DFT results

According to r2SCAN, InRh4Nb3 in Pmma has a mean Bader charge (Nb) of 1.14 e, a mean Bader charge (Rh) of -0.95 e and a mean Bader charge (In) of 0.38 e.
At the r2SCAN shifted to the HSE06 gap level, Ta3NpO10 in Fddd shows a refractive index at long wavelengths of 2.01, an electronic permittivity of 4.03, a refractive index at 589 nm of 2.04, a birefringence at long wavelengths of 0.114, a birefringence at 589 nm of 0.119 and a Abbe number of 41.
According to r2SCAN+rVV10, C13H4BF10NO2S in P-1 has a mean Bader basin volume (F) of 15.0 Å³.
At the r2SCAN level, PtNiMg2 in I4/mmm shows a colour CIELAB (L*) of 82, a colour CIELAB (a*) of 2, a colour CIELAB (b*) of 2 and a colour CIELAB (C*) of 3.
According to r2SCAN+rVV10, CsKSiTe2S in P-1 has a calculated band gap of 2.39 eV.
According to r2SCAN+rVV10, Sn2La5NTe in P4/mmm has a net spin moment (with spin-orbit coupling) of 0.95 μB per formula unit.
At the r2SCAN+rVV10 shifted to the HSE06 gap level, NpO2F2 in R-3m shows an onset of direct absorption at 1 per μm of 4.32 eV, a calculated onset above band gap of 0.71 eV, an onset of direct absorption at 10 per μm of 6.58 eV, a direct absorption at 589 nm of 0.00 per μm and an efficiency of an ideal solar cell 0.5 μm thick by direct absorption of 0.0 %.
At the r2SCAN level, Zn2CuNi in P4/mmm shows a states at the Fermi level of 0.40 per eV per atom.
According to r2SCAN, recoil-free γ-ray resonance absorption by antimony-121 in Pd6NbSb in P4/mmm has an isomer shift against InSb (Sb) of 1.18 mm/s, a quadrupole coupling (Sb) of -0.55 mm/s, a field gradient Vzz (Sb) of 1.26 ×10²¹ V/m² and a field gradient's asymmetry (Sb) of 0.00.
According to r2SCAN, Sn2RhMg2 in C2/m has a width of hyperbolic range of 0.00 eV and a mean interband ε2 from 800 to 2500 nm of 34.
At the r2SCAN+U shifted to the HSE06 gap level, VKHBP2O9 in P-1 shows a refractive index at 589 nm (at 21° from c) of 1.62, a refractive index at 589 nm (at 23° from b) of 1.65 and a refractive index at 589 nm (at 9° from a) of 1.69.
At the r2SCAN level, Al3PtIr2Zr3 in P-62m shows a shear modulus of 65.1 GPa, a Young's modulus of 174 GPa, a Poisson ratio of 0.33, a density of 9.87 g/cm³, a hydrostatic bulk modulus of 174 GPa and a universal anisotropy index of 1.6.
According to r2SCAN, YCu6Ge2 in P4/mmm has a mean Bader charge (Y) of 1.72 e, a mean Bader charge (Cu) of -0.07 e and a mean Bader charge (Ge) of -0.64 e.
At the r2SCAN level, LiTlF4 in I41/a shows a shear modulus of 24.6 GPa, a Young's modulus of 67.5 GPa, a Poisson ratio of 0.37, a density of 6.76 g/cm³, a hydrostatic bulk modulus of 86.3 GPa and a universal anisotropy index of 1.4.
According to r2SCAN, ordered Sr2.5Ca0.5Zn2 in P4/mmm has an interband ε2 (0.5 eV) of 68, an interband ε2 (0.75 eV) of 40, an interband ε2 (1 eV) of 23, an interband ε2 (1.25 eV) of 18, an interband ε2 (1.5 eV) of 11 and an interband ε2 (2 eV) of 7.6.
At the r2SCAN level, ScGeTaO6 in P42nm shows a bulk over shear modulus of 1.95, a longitudinal sound speed of 7.56 km/s, a transverse sound speed of 4.17 km/s, a mean sound speed of 4.65 km/s, a Debye temperature of 623 K and a minimum lattice thermal conductivity of 1.8 W/(m K).
At the r2SCAN + spin-orbit coupling level, C14H28N12O10 in P-1 shows a valence spin splitting of 0.00 meV, a valence spin splitting coefficient α of 0.00 eV Å, a conduction spin splitting of 0.00 meV and a conduction spin splitting coefficient α of 0.00 eV Å.
At the r2SCAN level, Sn4AuCa5 in P4/mmm shows a reflectance (450 nm) of 40 %, a reflectance (550 nm) of 61 %, a reflectance (633 nm) of 69 % and a reflectance (650 nm) of 70 %.
At the r2SCAN level, CsClO2 in Cmcm shows a bulk modulus of 17 GPa.
According to r2SCAN+rVV10, C2H9N4O5P in P-1 has an electrons per atom (filled shells, O 2p) of 5.0, a band centre from the valence band top (filled shells, O 2p) of -2.83 eV, an electrons per atom (filled shells, N 2p) of 4.1 and a band centre from the valence band top (filled shells, N 2p) of -4.91 eV.
According to r2SCAN, Sr3ZnRu2O9 in P-3m1 has a volume of 12.2 Å³/atom.
According to r2SCAN+U, Rb2CuCr4O14·2H2O in P-1 has a volume of 14.1 Å³/atom. In the lab, it shows a volume of 14.11 Å³/atom (diffraction).
According to r2SCAN, UCoLiS3 in P2_1/m has a distance to the next valence band of its spin of 0.12 eV.
According to r2SCAN+U+rVV10 shifted to the HSE06 gap, Mn3GeI8 in R-3m has an onset of direct absorption at 1 per μm of 3.40 eV, a calculated onset above band gap of 0.27 eV, an onset of direct absorption at 10 per μm of 3.51 eV, a direct absorption at 589 nm of 0.00 per μm and an efficiency of an ideal solar cell 0.5 μm thick by direct absorption of 1.8 %.